Calculated properties

La2CuAgPt4Zn4 (space group P2/m); hybrid DFT (HSE06); volume: 18.2 Å³/atom
Na2TlPSe4 (space group I-42m); DFT-LDA; lowest optical phonon at the zone centre (negative if imaginary): 10.01 cm⁻¹; mean electronic relative permittivity: 6.740; long-wavelength refractive index (mean over directions): 2.596; birefringence (extraordinary less ordinary index): 0.248
AlSiTe (space group C2/m); DFT-LDA; volume: 26.0 Å³/atom
VNi6Bi (space group P4/mmm), biaxially strained by -2% in the (001) plane; N12; energy relative to the unstrained cell: 7.450 meV/atom; mean in-plane stress, positive in tension: -5.174 GPa
CsPbIrH6 (space group P3m1); DFT-LDA; formation energy: -0.28 eV/atom
Pd2Ag2Al (space group I4/mmm), +3% shear deformation between [100] and [001]; DFT (r2SCAN); mean distance to the nearest neighbour: 2.672 Å; shortest distance from Pd to its first shell of neighbours: 2.555 Å; longest distance from Pd to its first shell of neighbours: 3.080 Å
NbTiMoS6 (space group P3m1); PBEsol+DMFT; largest lasting moment of a d shell in the paramagnet: 0.235 μB; largest instantaneous moment of a d shell: 1.744 μB; mass enhancement of the quasiparticles: 1.142
TiZrGe (space group Ima2); PBEsol+DMFT; largest lasting moment of a d shell in the paramagnet: 0.119 μB; largest instantaneous moment of a d shell: 1.638 μB
CdHgZnSe3 (space group P3m1); M08-HX; calculated band gap: 3.37 eV
Sr3InPO3 (space group P63/mmc); DFT (r2SCAN); formation energy: -1.83 eV/atom
Mo6IrAl (space group P4/mmm); PET-MAD-S 1.6 (machine-learned potential); bulk modulus: 203 GPa
Rh4NiAu (space group P4/mmm); MACE-MPA-0 (machine-learned potential); lowest optical phonon at the zone centre (negative if imaginary): 67.68 cm⁻¹
MgCd4Te5 (space group I-4m2); DFT (PBEsol); volume: 34.1 Å³/atom
L10 VPt, uniaxially strained by +2% along [001]; optB88-vdW; density of states within about 0.2 eV of the Fermi level: 0.746 states/eV per atom; mean Fermi velocity: 4.491 10⁵ m/s; energy relative to the unstrained cell: 5.889 meV/atom; uniaxial stress, positive in tension: 6.488 GPa
RuCuZnSn (space group F-43m); DFT (PBEsol); density of states within about 0.2 eV of the Fermi level: 0.517 states/eV per atom; mean Fermi velocity: 5.929 10⁵ m/s
T′-phase La2CuO4; MS1; volume: 14.4 Å³/atom [experimental value: La2CuO4 (Cmce): volume 13.63 Å³/atom (diffraction)]
Hf6TeSe3 (space group Amm2), +1.5% biaxial strain in the (001) plane; rVV10; lowest optical phonon at the zone centre (negative if imaginary): 62.70 cm⁻¹
InAl3As4 (space group I-42m); MS2 (remark: doubtful: it includes the strain energy of another functional's geometry); formation energy: -0.50 eV/atom
CuC2N3 (space group Cmcm), +2% (010) biaxial strain, out-of-plane dimension fixed; DFT-LDA (remark: doubtful: it relaxed to a cell whose proportions differ from the given one's by over 8%); lowest optical phonon at the zone centre (negative if imaginary): 12.83 cm⁻¹
MgHfIrAl (space group F-43m); hybrid DFT (HSE06); volume: 16.1 Å³/atom
CaZnOS (space group P63mc); PBEsol+U (remark: without LO-TO splitting); highest zone-center phonon: 614 cm-1
Cu2ZnGeS3Te (space group Cm); HISS+SOC; bulk modulus: 72 GPa
Ba3Ga3Ge2SbO14 (space group P321); DFT (r2SCAN) (remark: without LO-TO splitting); highest zone-center phonon: 826 cm-1
CdMgO2 (space group P63/mmc); DFT (r2SCAN); calculated band gap: 0.00 eV
Ti4N2PAs (space group P-6m2); MACE-MPA-0 (machine-learned potential); elastic constant C44: 166.9 GPa; Poisson's ratio (Hill average): 0.272; longitudinal speed of sound in a polycrystal: 8.215 km/s; transverse speed of sound in a polycrystal: 4.601 km/s; elastic Debye temperature: 656.6 K
HfTaNb2C4 (space group Cmmm); DFT-LDA; density of states within about 0.2 eV of the Fermi level: 0.339 states/eV per atom
TiVCr4 (space group F-43m), using the TiTaCr4 cell parameters; DFT (r2SCAN); density of states within about 0.2 eV of the Fermi level: 0.658 states/eV per atom
TaReS3Se (space group P3m1); HSE06+D3(BJ); bulk modulus: 64 GPa
CaPb2Br6 (space group R-3m); optB88-vdW (remark: without LO-TO splitting); highest zone-center phonon: 212 cm-1
Sc2InAlN4 (space group P2/m); DFT (PBEsol); formation energy: -1.21 eV/atom
Ag3In (space group P63/mmc), on the lattice of Pd3In; DFT (r2SCAN); density of states within about 0.2 eV of the Fermi level: 0.259 states/eV per atom
RhPt3 (space group Pm-3m); PBEsol+DMFT; largest lasting moment of a d shell in the paramagnet: 0.249 μB; largest instantaneous moment of a d shell: 1.296 μB; mass enhancement of the quasiparticles: 1.097